Computed values

Co3Cu [P-6m2] / DFT (PBE) / lattice constant a: 2.499 Å / lattice constant c: 8.225 Å / density: 8.968 g/cm³ / mean distance to the nearest neighbour: 2.464 Å
CaPbV2O6 [Amm2] / PBE+U / lattice constant a: 3.757 Å / lattice constant b: 7.589 Å / lattice constant c: 9.416 Å
monoclinic TaWSi4 [C2/m], +3% strain applied along the [100] axis / DFT (PBE) / lattice constant a: 8.915 Å / lattice constant b: 3.229 Å / lattice constant c: 6.534 Å / density: 9.126 g/cm³ / mean distance to the nearest neighbour: 2.645 Å / shortest distance from Si to its first shell of neighbours: 2.630 Å
trigonal Nb6CN2 [P-3m1], biaxial ε_∥ = -1%, (0001) plane / r2SCAN meta-GGA / lattice constant a: 3.099 Å / lattice constant c: 14.78 Å / density: 8.075 g/cm³ / mean distance to the nearest neighbour: 2.173 Å / shortest distance from N to its first shell of neighbours: 2.166 Å / longest distance from N to its first shell of neighbours: 2.171 Å
CsCl-type VMn / DFT (PBEsol) / lattice constant a: 2.837 Å / density: 7.698 g/cm³ / mean distance to the nearest neighbour: 2.457 Å / shortest distance from V to its first shell of neighbours: 2.457 Å / longest distance from V to its first shell of neighbours: 2.457 Å [lab value: a = 2.904 Å (powder, X-ray Debye-Scherrer)]
K2LiOs2O6 [R-3] / DFT (PBE) / lattice constant a: 5.428 Å / lattice constant c: 18.36 Å / density: 5.971 g/cm³ / mean distance to the nearest neighbour: 2.158 Å
monoclinic CoNi4Si10 [C2/m], -1.5% strain applied along the [010] axis / DFT (PBE) / lattice constant a: 12.71 Å / lattice constant b: 3.776 Å / lattice constant c: 9.406 Å / density: 4.836 g/cm³ / mean distance to the nearest neighbour: 2.326 Å / shortest distance from Si to its first shell of neighbours: 2.316 Å
monoclinic Ta2Mo2S5Te3 [Cm] / PBE+D3(BJ) / lattice constant a: 26.36 Å / lattice constant b: 3.263 Å / lattice constant c: 5.802 Å / density: 7.468 g/cm³ / mean distance to the nearest neighbour: 2.508 Å / β of the conventional cell: 102.2 °
trigonal ZrTaTe4 [P-3m1], -1.5% strain applied along the [11-20] axis / rev-vdW-DF2 / lattice constant a: 3.791 Å / lattice constant c: 13.54 Å / density: 7.780 g/cm³ / mean distance to the nearest neighbour: 2.846 Å / shortest distance from Zr to its first shell of neighbours: 2.879 Å / longest distance from Zr to its first shell of neighbours: 2.887 Å
orthorhombic Cd4SSe2Te [Pmm2], +1% strain applied along the [010] axis / DFT (PBEsol) / lattice constant a: 4.344 Å / lattice constant b: 4.387 Å / lattice constant c: 12.09 Å / density: 5.529 g/cm³ / mean distance to the nearest neighbour: 2.629 Å / shortest distance from Se to its first shell of neighbours: 2.640 Å
hexagonal Cd3B2Ge3C2 [P-6m2], under an applied pressure of 1.5 GPa / r2SCAN meta-GGA / lattice constant a: 3.588 Å / lattice constant c: 13.79 Å / density: 6.487 g/cm³ / mean distance to the nearest neighbour: 2.191 Å / shortest distance from B to its first shell of neighbours: 2.168 Å / longest distance from B to its first shell of neighbours: 2.168 Å
orthorhombic Ga8P3As5 [Amm2] / r2SCAN meta-GGA / lattice constant a: 3.948 Å / lattice constant b: 15.79 Å / lattice constant c: 11.17 Å / density: 4.891 g/cm³ / mean distance to the nearest neighbour: 2.397 Å
SrCuHfO4 [I4mm], at 7.5 GPa / DFT (PBEsol) / lattice constant a: 3.717 Å / lattice constant c: 11.76 Å / density: 8.046 g/cm³ / mean distance to the nearest neighbour: 2.025 Å / shortest distance from O to its first shell of neighbours: 1.859 Å / longest distance from O to its first shell of neighbours: 2.070 Å
trigonal CoZr3Ni2Si3 [P3m1] / DFT (PBE) / lattice constant a: 3.964 Å / lattice constant c: 11.10 Å / density: 5.873 g/cm³ / mean distance to the nearest neighbour: 2.476 Å
Gd3Rh3Al8 [Immm] / PBE+U / lattice constant a: 4.301 Å / lattice constant b: 9.908 Å / lattice constant c: 12.44 Å
rhombohedral Ti2HfTa2Si5 [R3m] / DFT (PBE) / lattice constant a: 3.653 Å / lattice constant c: 44.79 Å / density: 7.472 g/cm³ / mean distance to the nearest neighbour: 2.570 Å